Calculated properties

When Sr₃GeN₃ (space group #148) is calculated with MN12-SX, the theoretical largest energy gap near the Fermi level is 0.839 eV and the theoretical occupied-unoccupied gap is 0.582 eV.
We ran revTPSS on ordered PbSe₀.₅Te₀.₅ (space group #12) and found that its theoretical largest energy gap near the Fermi level is 0.624 eV and its theoretical occupied-unoccupied gap is 0.624 eV. When PbSe0.5Te0.5 (alloy, Fm-3m) is measured, the band gap is 0.3 eV (300 K, optical gap).
We ran PBEsol on Mg substituting for Pt (site 3 of 3) in PtS (space group P42/m) (1 in 16) and found that its theoretical largest energy gap near the Fermi level is 0.380 eV and its theoretical occupied-unoccupied gap is 0.380 eV. In experiments on undoped PtS (P42/mmc), the optical gap is 0.8 eV (300 K, direct).
We ran HSE06 on an Oᵢ⁰ center in ordered Ga₀.₁₂₅Al₀.₈₇₅Sb (space group #8) (32 atoms per supercell) and found that its theoretical largest energy gap near the Fermi level is 1.109 eV and its theoretical occupied-unoccupied gap is 0.000 eV.
When a Va_{Se}⁰ center (site 3 of 7) in ordered HfS₀.₂₅Se₁.₇₅ (space group #6) (24 atoms per supercell) is calculated with DD-r2SCANH (remark: doubtful: the moment doesn't fit the electron count, so bands are partly filled on this k-mesh), the theoretical largest energy gap near the Fermi level is 0.453 eV, the theoretical occupied-unoccupied gap is 0.000 eV, the net magnetic moment of the simulation cell (spin only) is 1.25 μ_B and the largest local spin magnetic moment μ_spin is 0.135 μ_B.
We ran DD-PBE0 on a Hᵢ⁰ center in ordered Hg₀.₂Zn₀.₈S (space group #82) (30 atoms per supercell) and found that its theoretical largest energy gap near the Fermi level is 1.679 eV, its theoretical occupied-unoccupied gap is 0.521 eV, its net magnetic moment of the simulation cell (spin only) is 1 μ_B and its largest local spin magnetic moment μ_spin is 0.093 μ_B.
We ran PBE0+SOC on a neutral As-on-Sb antisite (site 4 of 4) in In5GaAs2Sb4 (space group P1) (36-atom cell) (remark: doubtful) and found that its theoretical largest energy gap near the Fermi level is 0.800 eV and its theoretical occupied-unoccupied gap is 0.800 eV.
When a Ca_{Pd} center (site 3 of 3) in vysotskite (PdS) (space group #84) (1/16 substitution) is calculated with B3PW91, the theoretical largest energy gap near the Fermi level is 1.272 eV and the theoretical occupied-unoccupied gap is 1.272 eV. As measured, PdS (P42/m) has a band gap of 1.6 eV (approximate, n-type).